Calculated properties

With DFT-r2SCAN, we obtain for Cd2Ge2N3Cl3 in R3 a heat of formation of -0.3 eV atom⁻¹. Calculations on GaAl6As7 in R3m (under +1.12% shear between [0001] and [1-100]) with DFT-PBE yield a nearest-neighbor distance averaged over all atoms of 2.479 Å, a shortest As nearest-neighbour distance of 2.477 Å and a longest As bond length in the first coordination shell of 2.490 Å. Calculations on TiWCB in R3m with PET-MAD-S 1.6 (machine-learned potential) yield an elastic constant C44 of 193.2 GPa, a VRH Poisson's ratio of 0.231, a longitudinal acoustic velocity (polycrystalline average) of 6.819 km s⁻¹, a transverse wave speed cT in a polycrystalline solid of 4.033 km s⁻¹ and a θD^el of 604.1 K. Calculations on Ti3Nb3Al2C4 in P-3m1 ((10-10) biaxial strain, ε = +3%) with DFT-PBE yield a volume per atom of 14 Å^3/atom. With DFT-PBEsol, we obtain for Nb2V2CN3 in Cm a DOS within ~0.2 eV of EF of 0.457 states/eV per atom. Calculations on LuGa2AlS6 in R3 ((0001) biaxial strain, ε = +4.5%) with MACE-MPA-0+D3(BJ) (machine-learned potential) yield a strain energy of 38.70 meV atom⁻¹ and a half-trace of the in-plane stress tensor (compression negative) of 6.857 GPa. Calculations on SrPbZrTiO6 in Pmm2 (-3% uniaxial strain along [001]) with DFT-PBE yield a longest Zr bond length in the first coordination shell of 2.151 Å and an average transverse strain of 0.698 %. Calculations on LiAg2Sn in P42/mmc with DFT-r2SCAN yield a heat of formation of -0.1 eV atom⁻¹. Calculations on rock-salt gallium nitride with r2SCAN+D3(BJ) yield a heat of formation of -0.3 eV atom⁻¹. As measured, GaN (P63mc) has a formation enthalpy of -100 kJ/mol. Calculations on Hf4TiO10 in C2/m (in the Hf4ZrO10 lattice) with DFT-PBEsol (remark: doubtful) yield an electron effective mass of 2.40 m_0. With DFT-PBEsol, we obtain for Ba2ZnMoO6 in Fm-3m (-0.75% biaxial strain in the (001) plane) (remark: doubtful) a hole conductivity effective mass (directional harmonic mean) of 0.785 m_0. Calculations on RbLi2SrSe4 in I4mm with PET-OMat-S (machine-learned potential) (remark: without LO-TO splitting) yield a highest Γ-point phonon frequency of 427 1/cm. Calculations on NaReO4 in I41/amd with r2SCAN+rVV10 yield an electron effective mass of 2.61 m_0. Calculations on B1 potassium fluoride ((111) biaxial strain, ε = +2.4%) with PBE+D3(BJ) yield a volume per atom of 19 Å^3/atom. Measurements on unstrained KF (Fm-3m) find a volume of 19.11 Å³/atom (diffraction). Calculations on Ba3HfSn2O9 in P4/mmm (uniaxially strained by +0.5% along [110]) with HSE06@PBE yield a theoretical band gap Eg of 3.2 eV. Calculations on Cd2SeTe in P3m1 with DFT (LDA) yield a shear modulus (VRH average) of 15.41 GPa, a Young's modulus (Voigt–Reuss–Hill average) of 42.05 GPa, an elastic constant C11 of 73.30 GPa, an elastic constant C12 of 43.17 GPa, an elastic constant C13 of 36.59 GPa and an elastic constant C33 of 85.34 GPa. With DFT-PBE, we obtain for MoP in P-6m2 (-2.4% biaxial strain in the (0001) plane) an εzz (z normal to the (0001) plane) of 1.578 %. With SevenNet-l3i5 (machine-learned potential), we obtain for Pd4GePb in P-6m2 a heat of formation of -0.3 eV atom⁻¹. Calculations on ZrMoSe4 in P-6m2 with DFT (LDA) yield a theoretical band gap Eg of 0.0 eV. With DFT-PBE, we obtain for Ag6AlSb in Pmm2 a length of lattice vector a of 4.778 Å, a lattice parameter b of 6.039 Å, a c-axis lattice parameter of 5.145 Å, a density of 8.903 g cm⁻³, a nearest-neighbor distance averaged over all atoms of 2.898 Å and a shortest Al nearest-neighbour distance of 2.883 Å. With DFT (LDA), we obtain for CuNiSeTe in Pmm2 (in the CuFeSeTe lattice) a DOS within ~0.4 eV of EF of 0.975 states/eV per atom. Calculations on barium sulfide in P63/mmc (optimized from the NiAs prototype) with DFT-PBEsol yield a static dielectric constant κ of 15. When BaS (Fm-3m) is measured, the static permittivity is 11.3. Calculations on a nanosheet of WRe2S3Se3 (in-plane εxx = εyy = -1%) with HSE06@PBE yield a theoretical lowest direct band-gap energy E_dir of 0.928 eV. Calculations on RuMoSi4 in P4/mmm with DFT-r2SCAN yield a DOS within ~0.2 eV of EF of 0.296 states/eV per atom.